Calculated properties

lead metatantalate (PbTa2O6) (P4/mmm, no. 123) by GGA-PBEsol -> mean atomic volume 13.8 A^3/atom
Nb3PtS8 (P-3m1) by r²SCAN+D3(BJ) -> electronic density of states near the Fermi level (within about 0.4 eV) 0.425 states/eV per atom
ZrTi2GeO8 (Cm, no. 8), at 2.5 GPa by GGA-PBEsol -> mean atomic volume 11.7 A^3/atom
C4F6 (R-3m, no. 166), at 1.5 GPa by HSE06+D3 (remark: doubtful) -> m_e* 5.34 m₀
C26H16 (P-1, no. 2), at 1.5 GPa by r²SCAN+D3(BJ) -> cell length b 6.880 angstrom, lattice parameter c 15.81 angstrom, mass per unit volume 1.602 g/cc, mean NN distance 1.157 angstrom, smallest first-neighbour distance of carbon 1.081 angstrom, largest C–ligand distance in the first coordination shell 1.453 angstrom; vs measured: C26H16 (P-1): a = 6.292, b = 7.673, c = 16.424 Å (single crystal, 123 K, single-crystal X-ray diffraction, on the paper's own axes)
Na2CaBr4 (I4/mmm, no. 139) by LAK -> direction-averaged hole mass m_h (harmonic mean) 1.690 m₀
PtNi6Au (P4/mmm, no. 123), biaxially strained by -2.25% in the (001) plane by GGA-PBEsol -> mean atomic volume 11.6 A^3/atom
Li4H16PN3C4O12 (P1, no. 1) by GGA-PBEsol -> calculated energy gap 5.39 eV
PbFCl-type bismuth oxybromide by HSE06+D3 -> mean atomic volume 21.5 A^3/atom; vs measured: volume 20.64 Å³/atom (diffraction)
NiPt5Zn4 (P4/mmm, no. 123) by GGA-PBEsol -> formation energy -0.45 eV atom⁻¹
La5KS8 (I-4, no. 82) by r²SCAN -> m_e* 0.79 m₀
Sr3As2O8 (R-3m, no. 166) by mBJ -> direction-averaged hole mass m_h (harmonic mean) 2.954 m₀
MgAl2GeO6 (R3, no. 146) by SevenNet-l3i5 (machine-learned potential) -> elastic modulus C44 104.8 GPa, isotropic Poisson ratio (VRH) 0.255, longitudinal wave velocity of the polycrystalline aggregate 8.916 km/s, isotropic aggregate V_S 5.111 km/s, elastic Debye temperature θ_D 802.8 K
MnFeGe (Pmmn), +2.4% biaxial strain in the (001) plane, other dimensions held by DFT-LDA -> magnetic moment per atom 1.54 Bohr magnetons per atom
Sr3NiN2O (P4/mmm, no. 123), biaxially strained by +1.5% in the (001) plane by GGA-PBEsol -> magnetic moment per atom 0.00 Bohr magnetons per atom
Cs2Cu2HfTe4 (C222, no. 21) by AM05 (remark: doubtful: it includes the strain energy of another functional's geometry) -> formation energy -0.62 eV atom⁻¹